Calculated properties

compound  symmetry  case  observed  theory  remark  result
niobium diselenide  -  2D sheet, uniaxial ε = +1% along the shortest lattice translation  -  GFN1-xTB (tight binding)  -  density of states N(E) averaged over approximately E_F ± 0.2 eV 1.605 states/eV per atom; E_strain 0.197 meV atom⁻¹; uniaxial membrane stress (negative in compression) 0.152 N/m
B2 rhodium aluminide  #221  -  a = 2.99 Å (CsCl type), density 8.1 g/cm³ (X-ray)  r²SCAN  -  a-axis lattice constant 2.978 Å; density 8.169 g cm⁻³; average distance from each atom to its closest neighbor 2.579 Å
FeSi-type ruthenium monosilicide  #198  (001) biaxial strain, ε_∥ = +1.5%, ε_⊥ = 0  unstrained RuSi (P213): band gap 0.26 eV (electrical transport)  PBE0  doubtful: the step to a band edge, which was taken from another method's bands, may not hold here  calculated E_g 1.31 eV
TaMnB4  #47  -  -  PBEsol  -  net magnetic moment μ 0.00 μB per atom
NdMn2Si2  I4/mmm  -  saturation moment per atom 1.03 μB (ThCr2Si2 type, powder, 4.2 K, at 20 kOe, Faraday method)  r²SCAN  -  net magnetic moment μ 1.48 μB per atom
Mg2PtGa  #216  -  -  WC  -  density of states N(E) averaged over approximately E_F ± 0.2 eV 0.269 states/eV per atom; Fermi velocity averaged over the Fermi surface 10.02 10⁵ m/s
SnSSe  #9  -  SnSSe (alloy, P-3m1): band gap 1.59 eV (nanostructure, diffuse reflectance)  PBE  -  calculated E_g 1.59 eV
3R-WS2  R3m  -  optical gap 2.07 eV (3R)  HSE06@PBE  -  calculated E_g 1.47 eV
ordered Hf0.25Zr0.75O2  #71  -  -  MACE-MPA-0 (machine-learned potential)  -  V/N 13.2 Å³ per atom
ZrSi2O6  #21  -  -  GLLB-SC  -  calculated E_g 8.96 eV
HfTi6C2N5  #160  -  -  MACE-MPA-0 (machine-learned potential)  -  G_VRH 174.9 GPa; Young's modulus (Voigt–Reuss–Hill average) 430.9 GPa; elastic stiffness c11 489.5 GPa; elastic stiffness c12 136.8 GPa; elastic stiffness c13 169.9 GPa; elastic stiffness c33 476.0 GPa
AgIn2N  #123  -  -  PBE  doubtful: it includes the strain energy of another functional's geometry  enthalpy of formation 0.75 eV atom⁻¹
Ba2SnTiO6  #25  -  -  PBE  without LO-TO splitting  top zone-centre optical mode 654 cm⁻¹
V2SSe2Te  #156  -  -  r²SCAN  -  net magnetic moment μ 0.32 μB per atom
ZnAuGaO4  #160  -  -  MACE-MPA-0 (machine-learned potential)  without LO-TO splitting  top zone-centre optical mode 487 cm⁻¹
Hg2SnSe2Te  #156  under 1.5 GPa  -  r²SCAN  -  calculated E_g 0.00 eV
KBiSn2O6  #123  -  -  PBEsol  -  V/N 13.3 Å³ per atom
chromium(II) bromide  #2  under biaxial strain of -0.5% in the (001) plane  -  PBE+D3(BJ)  doubtful: the k-points may have missed a band edge, or a crossing of bands  calculated E_g 0.38 eV
bcc gold  -  -  -  WC  -  Fermi velocity averaged over the Fermi surface 14.05 10⁵ m/s
MgZnSi  #187  -  -  PBE  -  density of states N(E) averaged over approximately E_F ± 0.2 eV 0.261 states/eV per atom
TiTa5Ir6  #10  under 12 GPa  -  PBE  -  density of states N(E) averaged over approximately E_F ± 0.4 eV 0.661 states/eV per atom
CuAgBrI  #160  lattice fixed to that of NaAgBrI  -  PBE  -  average distance from each atom to its closest neighbor 2.702 Å; mean Cu-site bond distance (CN = 6) 2.734 Å
Au4SrP2  #166  -  -  PBE  -  density of states N(E) averaged over approximately E_F ± 0.2 eV 0.215 states/eV per atom
AgCuSn  #139  under uniaxial strain of +2% in the [110] direction  -  BLYP  -  density of states N(E) averaged over approximately E_F ± 0.2 eV 0.327 states/eV per atom